Task: estimate the r²SCAN result for B2IrRe (space group P-6m2).
Answer: shear modulus 172.8 GPa and Young's modulus 445 GPa

Task: estimate the r²SCAN result for La4Y2OsCd2 (space group Immm).
Answer: volume 31 Å³/atom

Q: What does r2SCAN+D4 give for AlBr3S2Se4 (space group P-1)?
A: The formation energy is -0.5 eV/atom.

Task: estimate the r2SCAN+rVV10 result for B3BeO6Rb (space group R3).
Answer: net magnetic moment 0.0 μB/atom

Measurements on SnTe (Fm-3m) find a volume of 31.55 Å³/atom (diffraction).
Task: estimate the r2SCAN+rVV10 result for rock-salt SnTe (space group Fm-3m).
Answer: volume 32 Å³/atom

Measurements on ISSb (Pnma) find a volume of 29.73 Å³/atom (diffraction).
Q: What does r2SCAN+D4 give for ISSb (space group P21/m)?
A: The volume is 32 Å³/atom.

Task: estimate the r2SCAN+U result for F6MnPt (space group Fm-3m).
Answer: formation energy -2.1 eV/atom

Experiment gives I2Mn (trigonal, P-3m1) an ordered moment of 4.6 μB (for Mn, 1.3 K).
Task: estimate the r2SCAN+U+rVV10 result for I2Mn (space group I-42d).
Answer: largest atomic moment 4.50 μB, magnetisation 0.00 T and lead of parallel spins over the best other order -32.6 meV per magnetic atom

Task: estimate the r²SCAN result for Ca2Ni3Ga (space group C2/m).
Answer: net magnetic moment 0.0 μB/atom

Task: estimate the r²SCAN result for GdMg7Rh2 (space group P2/m).
Answer: density 4.34 g/cm³, energy above competing phases 82 meV/atom, cohesive energy 2.95 eV/atom and states at Fermi level 0.41 per eV per atom

Q: What does HSE give for BaCuInS2Se (space group Cmcm)?
A: The computed band gap is 1.1 eV.

Q: What does HSE give for Ba2Zn2TiN4 (space group P42/mcm)?
A: The computed least direct gap is 3.10 eV.

Experimentally, Be2CaN2 (I4/mcm) has a volume of 10.64 Å³/atom (diffraction).
Q: What does r2SCAN+rVV10 give for Be2CaN2 (space group I4/mcm)?
A: The volume is 10 Å³/atom.

Task: estimate the HSE result for BeF6K2Mg (space group Fm-3m).
Answer: computed least direct gap 10.10 eV

Task: estimate the r²SCAN result for Co4MnSc (space group P-6m2).
Answer: formation energy -0.1 eV/atom

Task: estimate the a Pourbaix diagram (r2SCAN+rVV10, with tabulated energies of ions and oxides) result for Bi2Se2Te (space group R3m).
Answer: largest share of its atoms other than O and H that dissolve or leave as gas at pH 7 from −0.7 to 0.7 V 60 %, volume of the solids with oxygen that it turns into where it is least stable at pH 7 from −0.7 to 0.7 V, over its own 0.0 and largest driving force to decompose in water at pH 7 from −0.7 to 0.7 V 0.71 eV per atom